{"compound": "Cr1 Cu2 O5", "space_group": "I4_1/a", "method": "DFT-r2SCAN", "net magnetic moment [μB per atom]": 0.00}
{"compound": "OsO2", "space_group": "Pa-3", "method": "DFT-r2SCAN", "net magnetic moment [μB per atom]": 0.00}
{"compound": "Cu1 Ge1 Li1", "space_group": "Amm2", "method": "DFT-r2SCAN", "theoretical band gap [eV]": 0.00}
{"compound": "Mg1 Ru1 Si1", "space_group": "P4/nmm", "method": "DFT-r2SCAN", "volume [Å³ per atom]": 16.7}
{"compound": "Lu1 Ni4 Pb1", "space_group": "F-43m", "method": "DFT-r2SCAN", "formation energy [eV per atom]": -0.24}
{"compound": "Ag3 Cu1 O4 V1", "space_group": "P-1", "method": "r2SCAN+rVV10", "net magnetic moment [μB per atom]": 0.00}
{"compound": "B2 Be1 Y1", "space_group": "P6_3/mmc", "method": "a learned potential, on a structure that the potential relaxed and DFT didn't", "volume by a learned potential, on a structure that it relaxed and DFT didn't [Å³ per atom]": 11.98, "formation energy by a learned potential, on a structure that it relaxed and DFT didn't [eV per atom]": -0.166, "energy above rivals by a learned potential, on a structure that it relaxed and DFT didn't [meV per atom]": 364}
{"compound": "Ru1 Te1 Th1", "space_group": "F-43m", "method": "DFT-r2SCAN", "density [g/cm³]": 10.27, "cohesive energy [eV/atom]": 5.67}
{"compound": "F1 Na4 O4 V1", "space_group": "Cc", "method": "DFT-PBE", "density [g/cm³]": 2.42, "energy above competing phases [meV/atom]": 18, "cohesive energy [eV/atom]": 4.60}
{"compound": "Fe2 Ge1 Mn2", "space_group": "P4/nmm", "method": "DFT-r2SCAN", "density [g/cm³]": 7.39, "energy above competing phases [meV/atom]": 118, "cohesive energy [eV/atom]": 3.93, "states at Fermi level [per eV per atom]": 0.55}
{"compound": "SrCO3", "space_group": "Pmn21", "method": "the learned potential PET-MAD, at its own relaxed structure and not DFT's", "volume by a learned potential [Å³ per atom]": 13.03, "formation energy by a learned potential [eV per atom]": -2.482, "energy above rivals by a learned potential [meV per atom]": 69, "measured": "SrCO3 (Pnma): volume = 12.95 Å³/atom (diffraction); SrCO3 (strontianite, Pnma): formation enthalpy = -1218 kJ/mol (298 K)"}
{"compound": "B4 K1 Pt4", "space_group": "I4/m", "method": "DFT-r2SCAN", "net magnetic moment [μB per atom]": 0.00}
{"compound": "K2LiLuCl6", "space_group": "Fm-3m", "method": "r2SCAN+rVV10", "density [g/cm³]": 3.06, "energy above competing phases [meV/atom]": 22, "cohesive energy [eV/atom]": 4.01}
{"compound": "ordered ZrI1.5Br1.5", "space_group": "P-62m", "method": "DFT-r2SCAN", "formation energy [eV per atom]": -1.37}
{"compound": "Bi4 Ce3 Pd3", "space_group": "I-43d", "method": "DFT-PBE", "formation energy [eV per atom]": -0.79}
{"compound": "Mn3 Ni2 O6", "space_group": "C2", "method": "r2SCAN+U", "volume [Å³ per atom]": 10.6}
{"compound": "Cs2 K1 La1 P2", "space_group": "Ibam", "method": "DFT-r2SCAN", "net magnetic moment [μB per atom]": 0.00}
{"compound": "I1 Lu1 O4", "space_group": "P2_1", "method": "DFT-HSE06", "volume [Å³ per atom]": 14.5}
{"compound": "Ag1 Br6 Cs2 Lu1", "space_group": "Fm-3m", "method": "DFT-HSE06", "theoretical band gap [eV]": 4.27}
{"compound": "Al2 C1 N2 Si1", "space_group": "P6_3mc", "method": "DFT-HSE06", "theoretical least direct gap [eV]": 5.17}
{"compound": "B4 Ce1 Re4", "space_group": "P4_2/n", "method": "DFT-PBE", "density [g/cm³]": 13.08, "energy above competing phases [meV/atom]": 64, "cohesive energy [eV/atom]": 7.09, "states at Fermi level [per eV per atom]": 1.10}
{"compound": "cubic vacancy-ordered double perovskite rubidium hexaiodotellurate(IV)", "method": "DFT-r2SCAN", "volume [Å³ per atom]": 45.4}
{"compound": "Br1 Cl1 N2 Ti2", "space_group": "Pmmn", "system": "gap: HSE06, wavelength: 589, thickness: 500", "method": "r2SCAN+D3 with independent particles and HSE06's gap, at 589 nm", "refractive index at 589 nm": 2.78, "birefringence at 589 nm": 0.668}
{"compound": "Ba2 Hg1 Mg1 O4", "space_group": "P4/mmm", "method": "DFT-HSE06", "theoretical band gap [eV]": 1.66}